- AlGaN2 (R3m), (11-20)-oriented surface, 4.7 Å film: PBE0@PBE VBM depth below vacuum 6.67 eV
- zinc germanium dinitride (ZnGeN2) (R3m), (11-20)-oriented surface, 9.5 Å film: DFT (PBEsol) VBM depth below vacuum 5.39 eV
- β-trisilicon tetranitride (P63/m), (0001)-oriented surface, 7.3 Å film: PBE+D3(BJ) VBM depth below vacuum 5.98 eV
- CdMg2O3 (Immm), (010)-oriented surface, 6.7 Å film: rVV10 VBM depth below vacuum 5.21 eV
- CdMgSSe (P3m1), (11-20)-oriented surface, 16.7 Å film: PBE+D3(BJ) VBM depth below vacuum 6.18 eV
- YOI, sheet: DFT (PBEsol) VBM depth below vacuum 6.25 eV
- N-melilite La2N4O3Si3, (100)-oriented surface, 7.8 Å film: r2SCAN meta-GGA VBM depth below vacuum 3.97 eV
- ditantalum pentoxide (Ta2O5) (Cmmm), (010)-oriented surface, 6.6 Å film: vdW-DF2 VBM depth below vacuum 5.69 eV
- hexagonal-diamond germanium (P63/mmc), (10-10)-oriented surface, 13.9 Å film, hydrogen-capped: SCAN VBM depth below vacuum 4.37 eV
- Ba3P2SZn (P4/mmm), (110)-oriented surface, 6.6 Å film: HSE06@PBE VBM depth below vacuum 3.80 eV
- Nb3N5 (Cmcm), (001) surface, 5.2 Å film: DFT (PBE) VBM depth below vacuum 5.38 eV
- 2H-SnS2 (P-3m1), sheet, 5 layers: PBE+D3 VBM depth below vacuum 6.81 eV [observed: SnS2 (P-3m1): ionisation energy = 6.54 eV]
- HfSnO4 (Cmmm), (100) surface, 10.2 Å film: DFT (PBEsol) VBM depth below vacuum 7.36 eV
- orthorhombic magnesium silicon nitride, (010)-oriented surface, 16.2 Å film: HSE06@PBE VBM depth below vacuum 6.38 eV
- monoclinic AlNbO4 (C2/m), (100) surface, 17.5 Å film: DFT (PBE) VBM depth below vacuum 7.60 eV
- AlAs3In4P2 (I-4m2), (100)-oriented surface, 8.4 Å film: PBEsol0 VBM depth below vacuum 5.88 eV
- N2ScY (P4/mmm), (110)-oriented surface, 21.3 Å film: r2SCAN meta-GGA VBM depth below vacuum 3.35 eV
- Ge5Si (P3m1), (11-20)-oriented surface, 8.1 Å film, hydrogen-capped: DFT (PBEsol) VBM depth below vacuum 4.49 eV
- As2Se3 (C2/m), sheet, 2 layers: r2SCAN+D4 VBM depth below vacuum 5.31 eV
- calcium magnesium silicide (CaMgSi) (Pnma), (010)-oriented surface, 11.0 Å film: DFT (PBEsol) VBM depth below vacuum 3.47 eV
- BiGeSbSe4 (R3m), 2D form, 1 layer: PW91 (remark: doubtful) VBM depth below vacuum 5.71 eV
- Cd5HgSe3Te3 (Cm), (010)-oriented surface, 6.7 Å film: r2SCAN meta-GGA VBM depth below vacuum 5.53 eV
- BiSbTe3, neutral point defect Vac_Te (next to 2 Bi and 1 Sb) in a sheet, 20-atom cell: DFT (PBEsol) (remark: doubtful) VBM depth below vacuum 4.82 eV
- germanium(II) selenide (GeSe), point defect Sb_Se in a sheet, under -1% of biaxial strain in its plane, 1 in 16: PBE+D3(BJ) (remark: doubtful) VBM depth below vacuum 4.77 eV
- rock salt rubidium fluoride (Fm-3m), (001)-oriented surface, 11.5 Å film: DFT (PBE) VBM depth below vacuum 5.68 eV
- CdHgS2, film with its surfaces parallel to the (11-20) planes, about 8 Å thick ({110} on the underlying cubic axes): HSE06@PBE VBM depth below vacuum 6.44 eV
- PtSe4Sn (C2/m), 2D form, 1 layer: DFT-LDA VBM depth below vacuum 5.66 eV
- silver bismuth sulphide (AgBiS2) (R-3m), (11-20)-oriented surface, 8.0 Å film: PBE+D3(BJ) VBM depth below vacuum 4.66 eV
- BTaO4 (I41/amd), (100) surface, 9.3 Å film: DFT (PBE) VBM depth below vacuum 7.42 eV
- Sn2SiGeSe8, sheet: RPBE+D3 VBM depth below vacuum 5.48 eV
- beta-gallium monoselenide, 2D form, 1 layer: PBE+D3(BJ) VBM depth below vacuum 5.84 eV [observed: GaSe (P-6m2): ionisation energy = 5.4 eV (ultraviolet photoemission in ultrahigh vacuum)]
- SSeZr (P3m1), 2D form, 1 layer: PBE+D3(BJ) VBM depth below vacuum 5.80 eV